DFT results

formula & symmetry & case & theory & remark & result & measured \\
\hline
orthorhombic AgCuO & Cmme & uniaxial [001] strain of +1.2% & PBE & doubtful & uniaxial stress (+ tensile, − compressive) -0.006 GPa & - \\
AlSn & Pm-3m & - & PBE+D3(BJ) & - & density of states within about 0.2 eV of the Fermi energy 0.506 states/eV per atom & - \\
monoclinic HfSn$_{3}$S$_{7}$Se & Pm & uniaxial [100] strain of +1% & B3LYP & doubtful: the step to a band edge, which was taken from another method's bands, may not hold here & calculated lowest direct bandgap 1.601 eV & - \\
tetragonal BST50 (BaSrTi$_{2}$O$_{6}$) & P4/mmm & - & PBEsol & - & unit-cell parameter a 3.931 Å; c lattice constant 7.859 Å; crystal density 5.697 g cm⁻³; mean nearest-neighbor separation 2.117 Å & - \\
orthorhombic Hf$_{3}$Nb$_{4}$ & Fmm2 & uniaxial [010] strain of -0.5% & PET-OMat-S (machine-learned potential) & - & average volume per atom 19.9 Å³/atom & - \\
monoclinic PdNi$_{7}$Si$_{8}$ & Pm & (010) plane strained biaxially by -0.5% & MACE-MPA-0 (machine-learned potential) & - & average volume per atom 12.4 Å³/atom & - \\
monoclinic CdMg$_{3}$O$_{4}$ & Pm & - & revTPSS & - & average volume per atom 13.1 Å³/atom & - \\
cubic AuAgSc$_{2}$ & Fm$\bar{3}$m & - & PBE & - & elastic constant C$_{44}$ 46.12 GPa; Poisson's ratio (Voigt–Reuss–Hill average) 0.341; longitudinal sound velocity v$_{l}$ (polycrystalline) 4.093 km/s; transverse elastic wave velocity in the polycrystal 2.008 km/s; θ$_{D}$^el 247.6 K & - \\
NiAs-type PtSb & P63/mmc & - & PBEsol & - & product of resistivity and electron mean free path in the ab plane 10.18 10⁻¹⁶ Ω m²; bulk resistivity × MFP, c direction 11.32 10⁻¹⁶ Ω m² & - \\
orthorhombic Al$_{3}$AsSb$_{2}$ & Imm2 & - & PET-MAD-S 1.6 (machine-learned potential) & - & compression modulus 55 GPa & - \\
trigonal HfCrSb$_{2}$ & P$\bar{3}$m1 & - & PW91 & not the ground state & net magnetic moment μ 0.82 μB per atom & - \\
Cu & Fm-3m & - & LDA & - & average volume per atom 11.1 Å³/atom & volume 11.81 Å³/atom (diffraction) \\
trigonal magnesium orthogermanate (Mg$_{2}$GeO$_{4}$) & P$\bar{3}$m1 & uniaxial [11$\bar{2}$0] strain of -1.6% & PET-MAD-S 1.6+D3(BJ) (machine-learned potential) & - & average volume per atom 10.7 Å³/atom & unstrained Mg2GeO4 (Fd-3m): volume 10.01 Å³/atom (diffraction) \\
trigonal Fe$_{2}$Ni & P$\bar{3}$m1 & - & PBE & - & crystal density 8.159 g cm⁻³; unit-cell parameter a 2.528 Å; c lattice constant 6.264 Å; smallest separation between any nickel atom and another atom 2.521 Å & - \\
Hf2Zr2Se4Te3S & - & sheet, -2% uniaxial strain along a shortest lattice vector & CHGNet 0.3.0 (machine-learned potential) & - & ΔE vs. the undeformed cell 0.987 meV atom⁻¹; uniaxial stress (tension positive) -0.361 N/m & - \\
orthorhombic KTiOSe & Pmm2 & - & PBEsol & - & calculated E$_{gap}$ 0.00 eV & - \\